{"formula": "CaAl3", "sg": "P63/mmc", "xc": "r2SCAN+rVV10", "net moment [μB per atom]": 0.00}
{"formula": "monoclinic SiO₂", "sg": "C2/m, monoclinic", "xc": "DFT-HSE06", "calculated band gap [eV]": 7.34, "observed": "SiO2 (amorphous, fused silica): band gap = 9.0 eV (298 K)"}
{"formula": "rhombohedral Y₂Fe₁₇", "sg": "R3̄m, rhombohedral", "xc": "DFT-r2SCAN", "largest atomic moment [μB]": 2.91, "magnetisation [T]": 1.92, "size of the spin polarisation at Fermi level [%]": 47, "lead of parallel spins over the best other order [meV per magnetic atom]": 189, "observed": "ordered moment = 1.88 μB (for Fe, 10 K, neutron powder diffraction), saturation moment per atom = 1.737 μB (10 K, neutron powder diffraction)"}
{"formula": "Ba3PO2N2H", "sg": "Pnma", "xc": "DFT-r2SCAN", "shear modulus [GPa]": 35, "Young's modulus [GPa]": 91}
{"formula": "orthorhombic Sm₂Ni₂In", "sg": "Cmmm, orthorhombic", "xc": "DFT-r2SCAN", "bulk modulus [GPa]": 78}
{"formula": "cubic FeNiSn", "sg": "F4̄3m, cubic", "xc": "DFT-r2SCAN", "energy of formation [eV per atom]": 0.01}
{"formula": "cubic Mo₅O₁₂", "sg": "P2₁3, cubic", "xc": "DFT-HSE06", "net moment [μB per atom]": 0.00}
{"formula": "SbAs3O6", "sg": "P21", "xc": "r2SCAN+rVV10", "net moment [μB per atom]": 0.00}
{"formula": "monoclinic MgZn₂Al₂Te₆", "sg": "C2, monoclinic", "xc": "DFT-HSE06", "calculated band gap [eV]": 2.51}
{"formula": "Ta4Ni25", "sg": "I-43m", "case": "(110) surface, no spin", "xc": "RPBE", "surface energy [J/m²]": 1.89}
{"formula": "monoclinic ordered Hg₀.₂₅Cd₀.₅Zn₀.₂₅O", "sg": "Pc, monoclinic", "xc": "DFT-r2SCAN", "bulk modulus [GPa]": 113}
{"formula": "triclinic Y₄Mg₄ON₂Se₅BrF", "sg": "P1̄, triclinic", "xc": "r2SCAN+rVV10", "net moment [μB per atom]": 0.00}
{"formula": "monoclinic Ca₂AlNbO₆", "sg": "P2₁/c, monoclinic", "xc": "DFT-HSE06", "volume [Å³ per atom]": 11.0}
{"formula": "cubic Mg₆SbPN₂", "sg": "Fm3̄m, cubic", "xc": "derived from a search for surface states (r2SCAN)", "remark": "the crystal distorts in a learned potential", "share of the crystal's semilocal gap that the face keeps [%]": 78}
{"formula": "(112̄3) rhombohedral Ca₃PtO₆ surface", "sg": "R3̄, rhombohedral", "xc": "DFT-r2SCAN", "surface energy [J/m²]": 1.04}
{"formula": "hexagonal Na₃PtAg₂Sn₃", "sg": "P6̄2m, hexagonal", "xc": "DFT-r2SCAN", "net moment [μB per atom]": 0.00}